First-principles data

With SOGGA, we obtain for cubic VW3 [Fm-3m, No. 225] a calculated electronic band gap of 0.00 eV.
Calculations on trigonal Hg3SeTe2 [P3m1, No. 156] with sX-LDA yield a calculated electronic band gap of 0.00 eV.
Calculations on Ga2Se2Te [I41md] (-3% uniaxial strain along [001]) with DFT (PBEsol) yield a calculated electronic band gap of 1.54 eV.
With DD-r2SCANH, we obtain for GeTe2 [Fdd2] a calculated electronic band gap of 1.45 eV. In the lab, GeTe2 (phase not stated) shows an optical gap of 0.82 eV (film, annealed at 100 °C, partly crystallised, Tauc plot).
Calculations on monoclinic Pb2Ge3 [C2/m, No. 12] with HSE06 hybrid DFT yield a calculated electronic band gap of 0.00 eV.
Calculations on TiMoS3Se [P3m1] (+1.5% uniaxial strain along [11-20]) with r2SCAN+rVV10 yield a calculated electronic band gap of 0.00 eV.
Calculations on orthorhombic SnTaGe2 [Pmc21, No. 26] with OFR2 yield a calculated electronic band gap of 0.00 eV.
Calculations on rhombohedral Sc4Au3In [R-3m, No. 166] (+2% biaxial strain in the (10-10) plane) with LDA (VWN) yield a calculated electronic band gap of 0.00 eV.
With TASK, we obtain for tetragonal MnSnN2 [I-42d, No. 122] (remark: not the ground state) a calculated electronic band gap of 0.00 eV.
Calculations on rhombohedral SeO3 [R-3c, No. 167] with HSE06 hybrid DFT yield a calculated electronic band gap of 2.22 eV.
With DFT-LDA, we obtain for tetragonal CuAl [P4/mmm, No. 123] a calculated electronic band gap of 0.00 eV. In experiments on CuAl (body-centered orthorhombic), the band gap is 0 eV (metallic, no gap).
Calculations on hexagonal SnSTe [P63mc, No. 186] with SCAN+rVV10 yield a calculated electronic band gap of 0.00 eV.
Calculations on rhombohedral LaScO3 [R-3, No. 148] with HISS yield a calculated electronic band gap of 6.32 eV. In the lab, LaScO3 (Pnma) shows a band gap of 6.0 eV (onset of optical conductivity).
Calculations on ScAgTe2 [P3m1] with B3PW91 yield a calculated electronic band gap of 1.66 eV.
Calculations on Ti3VCN [Imm2] with HISS yield a calculated electronic band gap of 0.00 eV.
Calculations on gamma-MoC (+2% biaxial strain in the (10-10) plane) with MS2 yield a calculated electronic band gap of 0.00 eV. In the lab, unstrained MoC (phase not stated) shows a band gap of 0 eV (a metal, no gap).
Calculations on orthorhombic ScRhZn2Cd2 [Imm2, No. 44] with DFT (PBEsol) yield a calculated electronic band gap of 0.20 eV.
Calculations on Sr2Zn2In2GaSn3 [C2] with rev-vdW-DF2 yield a calculated electronic band gap of 0.00 eV.
With DFT (PBEsol), we obtain for trigonal CdZnSe2 [P3m1, No. 156] a calculated electronic band gap of 0.61 eV. In the lab, CdZnSe2 (alloy, F-43m) shows a band gap of 2.1 eV (experimental value quoted from Adachi's 2009 compilation).
Calculations on InGaAsP [P-4m2] with mTASK yield a calculated electronic band gap of 1.51 eV.
With r2SCAN+rVV10, we obtain for tetragonal Nb2RuNiSn2 [I-42d, No. 122] a calculated electronic band gap of 0.35 eV.
With HSE12s, we obtain for tetragonal MoMgZn2 [P4/mmm, No. 123] (on the lattice of MoAgZn2) a calculated electronic band gap of 0.00 eV.
Calculations on rhombohedral In4GaP3Sb2 [R3m, No. 160] (at 8 GPa) with DFT (PBEsol) yield a calculated electronic band gap of 0.00 eV.
With DD-RSH-CAM, we obtain for trigonal RbLiGeF6 [P312, No. 149] a calculated electronic band gap of 13.97 eV.
Calculations on K2Li4AsSb [Pmm2] with HISS yield a calculated electronic band gap of 1.55 eV.
With HSE03, we obtain for rhombohedral Ca2PAt [R-3m, No. 166] a calculated electronic band gap of 2.30 eV.
Calculations on monoclinic K3Rh3Te5Se [Cm, No. 8] with RS-DDH yield a calculated electronic band gap of 0.96 eV.
With GW (G0W0@HSE06), we obtain for monoclinic Ge2BiSbSe5 [Cm, No. 8] (+0.5% uniaxial strain along [100]) a calculated electronic band gap of 0.41 eV.
Calculations on monoclinic SrZnP [C2/m, No. 12] (on the lattice of CaZnP) with HSE06 hybrid DFT yield a calculated electronic band gap of 1.22 eV.
Calculations on GaN (+1.2% uniaxial strain along [1-100]) with HSE06 hybrid DFT yield a calculated electronic band gap of 3.12 eV. Measurements on unstrained GaN (P63mc) find a band gap of 3.4 eV (bulk).
Calculations on L12 Ni3Fe (-3% uniaxial strain along [110]) with HSE06 hybrid DFT yield a calculated electronic band gap of 0.00 eV.
With HSEsol, we obtain for monoclinic K2ScSbTe3S [Pm, No. 6] (-2.4% uniaxial strain along [001]) a calculated electronic band gap of 1.87 eV.